Q: What does r²SCAN give for nine-layer rhombohedral barium ruthenate?
A: The average volume per atom is 13.7 A^3/atom.
In the lab, it shows a volume of 13.78 Å³/atom (diffraction).

Task: estimate the SOGGA result for Pb$_{7}$SnTe$_{8}$ (space group Fm$\bar{3}$m).
Answer: G$_{VRH}$ 28.43 GPa, Hill-averaged Young's modulus 70.94 GPa, single-crystal elastic constant C11 134.8 GPa, single-crystal elastic constant C12 2.88 GPa and single-crystal elastic constant C44 14.87 GPa

Task: estimate the v2-sregTM result for MgRh$_{4}$CoGa$_{2}$ (space group P4/mmm) (shear strain of +3.6% between the [001] and [110] directions).
Answer: magnetic moment per atom 0.33 μB per atom

Q: What does r²SCAN give for BaTiS3 (space group Pm-3m)?
A: The average volume per atom is 22.4 A^3/atom.
In the lab, BaTiS3 (P63/mmc) shows a volume of 22.92 Å³/atom (diffraction).

Q: What does MACE-MPA-0 (machine-learned potential) give for Hg$_{2}$SiSe$_{4}$ (space group I$\bar{4}$2m) (remark: without LO-TO splitting)?
A: The ω$_{max}$(Γ) is 387 1/cm.

Q: What does HSE give for ordered Ca$_{3}$Mo$_{0.5}$W$_{0.5}$O$_{6}$ (space group R$\bar{3}$) (+3% [11$\bar{2}$0] uniaxial strain, lateral dimensions fixed)?
A: The calculated bandgap energy is 4.08 eV.

Q: What does GGA-PBEsol give for Hg$_{2}$SnS$_{2}$Te (space group I4/mmm) (1.5 GPa)?
A: The mean density of states in a window of roughly ±0.2 eV centred on E$_{F}$ is 0.293 states/eV per atom.

Task: estimate the PET-OMat-S (machine-learned potential) result for beta-tungsten monoboride (space group Cmcm) (+0.8% uniaxial deformation along [010]).
Answer: average volume per atom 10.5 A^3/atom
Experiment gives unstrained WB (I41/amd) a volume of 10.27 Å³/atom (diffraction).